Computed values

Compound  Symmetry  Functional  Remark  Result  experimental value
cubic YbRh  Pm-3m  r2SCAN+rVV10  -  site magnetic moment (max.) 0.56 μ_B; saturation magnetisation μ_0M_s 0.18 T; magnitude of the spin polarisation P at the Fermi energy 82 %; energy advantage of parallel spin alignment over the best alternative arrangement 7 meV per magnetic atom  -
cubic FeAl2  Fm-3m  r2SCAN  -  site magnetic moment (max.) 2.10 μ_B; saturation magnetisation μ_0M_s 0.00 T; magnitude of the spin polarisation P at the Fermi energy 0.0 %; energy advantage of parallel spin alignment over the best alternative arrangement -26.5 meV per magnetic atom  -
tetragonal ZrCuAu  I4mm  r2SCAN  the magnetic order is undecided  site magnetic moment (max.) 0.20 μ_B; saturation magnetisation μ_0M_s 0.08 T; magnitude of the spin polarisation P at the Fermi energy 30 %; energy advantage of parallel spin alignment over the best alternative arrangement -1 meV per magnetic atom  -
orthorhombic LaCoNi4  Cmmm  r2SCAN  -  site magnetic moment (max.) 1.92 μ_B; saturation magnetisation μ_0M_s 0.44 T; magnitude of the spin polarisation P at the Fermi energy 58 %; energy advantage of parallel spin alignment over the best alternative arrangement 26 meV per magnetic atom  -
trigonal MnCl2 (manganese chloride)  P-3m1  r2SCAN+rVV10  -  site magnetic moment (max.) 4.43 μ_B; saturation magnetisation μ_0M_s 0.00 T; energy advantage of parallel spin alignment over the best alternative arrangement -4 meV per magnetic atom  -
LiCrGeO4  Pmc21  r2SCAN+U  -  site magnetic moment (max.) 2.40 μ_B; saturation magnetisation μ_0M_s 0.00 T; energy advantage of parallel spin alignment over the best alternative arrangement -25 meV per magnetic atom  -
Ba3Sc4Sn4  I4/mmm  r2SCAN  -  site magnetic moment (max.) 0.33 μ_B; saturation magnetisation μ_0M_s 0.00 T; magnitude of the spin polarisation P at the Fermi energy 0.0 %; energy advantage of parallel spin alignment over the best alternative arrangement -14 meV per magnetic atom  -
Ca2MnIrSi2  P21/m  r2SCAN  -  site magnetic moment (max.) 3.80 μ_B; saturation magnetisation μ_0M_s 0.00 T; magnitude of the spin polarisation P at the Fermi energy 0.0 %; energy advantage of parallel spin alignment over the best alternative arrangement -94 meV per magnetic atom  -
tetragonal NdCrO4 (neodymium chromate(V))  I4_1/amd  PBEsol  4f moments left out; the magnetic order is undecided  site magnetic moment (max.) 0.72 μ_B; saturation magnetisation μ_0M_s 0.14 T; magnitude of the spin polarisation P at the Fermi energy 100 %; energy advantage of parallel spin alignment over the best alternative arrangement 1 meV per magnetic atom  ordered moment 0.66 μB (for Cr, at 2 K, by neutron diffraction, on a powder)
orthorhombic FeSb (iron monoantimonide)  Cmcm  r2SCAN  -  site magnetic moment (max.) 2.51 μ_B; saturation magnetisation μ_0M_s 0.00 T; magnitude of the spin polarisation P at the Fermi energy 0.0 %; energy advantage of parallel spin alignment over the best alternative arrangement -64 meV per magnetic atom  -
hexagonal RuSn  P6/mmm  r2SCAN  the magnetic order is undecided  site magnetic moment (max.) 0.91 μ_B; saturation magnetisation μ_0M_s 0.00 T; magnitude of the spin polarisation P at the Fermi energy 0.0 %; energy advantage of parallel spin alignment over the best alternative arrangement -1 meV per magnetic atom  -
hexagonal KPt2  P6/mmm  PBE  -  site magnetic moment (max.) 0.37 μ_B; saturation magnetisation μ_0M_s 0.12 T; magnitude of the spin polarisation P at the Fermi energy 48 %; energy advantage of parallel spin alignment over the best alternative arrangement 0.0 meV per magnetic atom  -
CaCuSi  P63/mmc  r2SCAN  the magnetic order is undecided  site magnetic moment (max.) 0.04 μ_B; saturation magnetisation μ_0M_s 0.04 T; magnitude of the spin polarisation P at the Fermi energy 46 %  -
monoclinic Tb2YNi2  C2/m  r2SCAN  4f moments left out  site magnetic moment (max.) 0.07 μ_B; saturation magnetisation μ_0M_s 0.04 T; magnitude of the spin polarisation P at the Fermi energy 13 %; energy advantage of parallel spin alignment over the best alternative arrangement 10 meV per magnetic atom  -
hexagonal LaMg3Ru2  P6/mmm  r2SCAN  -  site magnetic moment (max.) 0.63 μ_B; saturation magnetisation μ_0M_s 0.14 T; magnitude of the spin polarisation P at the Fermi energy 10 %; energy advantage of parallel spin alignment over the best alternative arrangement 15 meV per magnetic atom  -
monoclinic NpAg2Au2  C2/m  r2SCAN  -  site magnetic moment (max.) 3.76 μ_B; saturation magnetisation μ_0M_s 0.00 T; magnitude of the spin polarisation P at the Fermi energy 0.0 %; energy advantage of parallel spin alignment over the best alternative arrangement -17.6 meV per magnetic atom  -
hexagonal NiRuP  P-62m  r2SCAN  the magnetic order is undecided  site magnetic moment (max.) 0.33 μ_B; saturation magnetisation μ_0M_s 0.00 T; magnitude of the spin polarisation P at the Fermi energy 0.0 %; energy advantage of parallel spin alignment over the best alternative arrangement -1.7 meV per magnetic atom  -
rhombohedral YbUO4  R-3m  r2SCAN+rVV10  -  site magnetic moment (max.) 0.77 μ_B; saturation magnetisation μ_0M_s 0.00 T; magnitude of the spin polarisation P at the Fermi energy 100 %  -
tetragonal GdPt3Ge  P4mm  r2SCAN  -  site magnetic moment (max.) 7.02 μ_B; saturation magnetisation μ_0M_s 0.00 T; magnitude of the spin polarisation P at the Fermi energy 0.0 %; energy advantage of parallel spin alignment over the best alternative arrangement -5 meV per magnetic atom  -
GdNi4As2  P42/mnm  r2SCAN  -  site magnetic moment (max.) 7.04 μ_B; saturation magnetisation μ_0M_s 0.00 T; magnitude of the spin polarisation P at the Fermi energy 0.0 %; energy advantage of parallel spin alignment over the best alternative arrangement -7 meV per magnetic atom  -
hexagonal LiZr2Te3  P6_3/mmc  r2SCAN+rVV10  -  site magnetic moment (max.) 0.09 μ_B; saturation magnetisation μ_0M_s 0.02 T; magnitude of the spin polarisation P at the Fermi energy 27 %  -
monoclinic Fe2PbAs2  Pm  r2SCAN  -  site magnetic moment (max.) 2.92 μ_B; saturation magnetisation μ_0M_s 0.00 T; energy advantage of parallel spin alignment over the best alternative arrangement -163.8 meV per magnetic atom  -
orthorhombic Tb5Ni2Te2  Cmcm  r2SCAN  4f moments left out; the magnetic order is undecided  site magnetic moment (max.) 0.07 μ_B; saturation magnetisation μ_0M_s 0.02 T; magnitude of the spin polarisation P at the Fermi energy 11 %; energy advantage of parallel spin alignment over the best alternative arrangement 3 meV per magnetic atom  -
tetragonal Zr3Ga2  P4/mbm  r2SCAN  -  site magnetic moment (max.) 0.57 μ_B; saturation magnetisation μ_0M_s 0.00 T; magnitude of the spin polarisation P at the Fermi energy 0.0 %; energy advantage of parallel spin alignment over the best alternative arrangement -34 meV per magnetic atom  -